First-principles data

## ScBiSe3 (Pnma, No. 62)
r²SCAN+rVV10 results
density: 6.14 g/cm³
energy above competing phases: 61 meV/atom
cohesive energy: 4.12 eV/atom

## Sc2Fe2Ba3As2O5 (I4/mmm, No. 139)
r2SCAN meta-GGA results
largest atomic moment: 2.99 μB
magnetisation: 0.00 T
lead of parallel spins over the best other order: -334.8 meV per magnetic atom

## Sc2Cd2O5 (Imma, No. 74)
r2SCAN meta-GGA results
formation energy: -2.66 eV per atom

## PdCoCrSrP3 (Pc, No. 7)
r2SCAN meta-GGA results
volume: 16.9 Å³ per atom

## chalcopyrite silver gallium selenide
r2SCAN meta-GGA results
volume: 24.9 Å³ per atom
measured: volume 24.42 Å³/atom (diffraction)

## Ir3NiCoLa (P-6m2, No. 187)
r2SCAN meta-GGA results
remark: the magnetic order is undecided
largest atomic moment: 1.87 μB
magnetisation: 0.00 T
size of the spin polarisation at Fermi level: 0.00 %
lead of parallel spins over the best other order: -1 meV per magnetic atom

## NiBa2SeO6 (R-3m, No. 166)
r²SCAN+U results
net magnetic moment: 0.00 μB per atom

## Ba2V3PF24 (R-3, No. 148)
HSE06 hybrid DFT results
formation energy: -3.07 eV per atom

## InCr2Ti (P4/nmm, No. 129)
r2SCAN meta-GGA results
formation energy: 0.00 eV per atom

## Ni2WO6 (P3)
r²SCAN+U results
density: 5.58 g/cm³
energy above competing phases: 72 meV/atom

## RhNbF8 (P-1)
PET-MAD, harmonic, on a structure that the potential relaxed and DFT didn't results
lowest optical phonon at Γ (negative if imaginary) by a learned potential: 11 cm⁻¹
highest phonon at Γ without the LO shift by a learned potential: 740 cm⁻¹
lowest phonon among the waves that double the cell (negative if imaginary) by a learned potential: 6 cm⁻¹
top of the phonon spectrum by a learned potential: 751 cm⁻¹

## Sc6TcO12 (R-3)
r2SCAN meta-GGA results
formation energy: -3.34 eV per atom

## GaScSiO5 (P21/c, No. 14)
r2SCAN meta-GGA results
formation energy: -2.98 eV per atom

## vasilite (Pd16S7), nonmagnetic calculation
r²SCAN+rVV10 results
formation energy: -0.32 eV per atom
measured: Pd16S7 (I-43m): formation enthalpy -579 kJ/mol (give or take 0.016, at 298 K, by high-temperature mixing calorimetry)

## AgRh7Fe8 (Pm-3m, No. 221)
r2SCAN meta-GGA results
bulk modulus: 199 GPa

## alpha-triphosphorus pentanitride (C2/c, No. 15), nonmagnetic calculation
r²SCAN+rVV10 results
volume: 12.2 Å³ per atom
measured: P3N5 (Imm2): volume 9.25 Å³/atom (diffraction)

## Ga2GeS (I-42d, No. 122)
HSE06 hybrid DFT results
computed band gap: 1.65 eV

## RuBaF5 (P212121, No. 19)
r2SCAN meta-GGA results
volume: 14.3 Å³ per atom

## Al8NiCu7S16 (P-4m2, No. 115), double counting: fixed, bands: pbesol, kelvin: 600
PBEsol+DMFT at 600 K with a fixed double counting, paramagnetic results
paramagnet's gap by DMFT: 1.3 eV
paramagnet's largest lasting local moment along one axis by DMFT: 0.91 μB
largest instantaneous local moment along one axis by DMFT: 1.03 μB

## LiMg2Fe3O10B2 (Pbam, No. 55)
r²SCAN+U results
bulk modulus: 158 GPa

## Ru4VTiGe2 (R-3m, No. 166)
r2SCAN meta-GGA results
shear modulus: 131 GPa
Young's modulus: 335 GPa

## Cs7Sc4VS12 (P3m1), start: r²SCAN
GW (G0W0@r²SCAN) results
computed band gap: 3.05 eV

## Ta2S5 (C2/m)
rev-vdW-DF2 results
density: 5.85 g/cm³
energy above competing phases: 52 meV/atom

## Al3Si2BC5 (P-6m2, No. 187)
a learned potential, on a structure that the potential relaxed and DFT didn't results
volume by a learned potential, on a structure that it relaxed and DFT didn't: 10.84 Å³ per atom
formation energy by a learned potential, on a structure that it relaxed and DFT didn't: -0.147 eV per atom
energy above rivals by a learned potential, on a structure that it relaxed and DFT didn't: 144 meV per atom

## tungsten trioxide(11-20) slab (P63, No. 173)
r2SCAN meta-GGA results
surface energy: 0.57 J/m²

## Mn2ZnCs2TeF6 (C2221, No. 20)
r2SCAN meta-GGA results
formation energy: -2.46 eV per atom

## Ru2Cu4Si (R-3m)
r2SCAN meta-GGA results
largest atomic moment: 0.17 μB
magnetisation: 0.05 T
size of the spin polarisation at Fermi level: 9 %

## MgY2SiO6 (P21/c, No. 14)
r²SCAN+U results
volume: 10.3 Å³ per atom

## ZrScCoO5 (P4mm, No. 99)
r²SCAN+U results
volume: 13.6 Å³ per atom

## IrPdLa2O6 (Pnma, No. 62)
r2SCAN meta-GGA results
largest atomic moment: 0.37 μB
magnetisation: 0.00 T
lead of parallel spins over the best other order: -58 meV per magnetic atom

## NbNa2Se3 (P-1, No. 2)
r²SCAN+rVV10 results
net magnetic moment: 0.17 μB per atom

## HfRhAg3O5 (Cc, No. 9)
r2SCAN meta-GGA results
formation energy: -1.43 eV per atom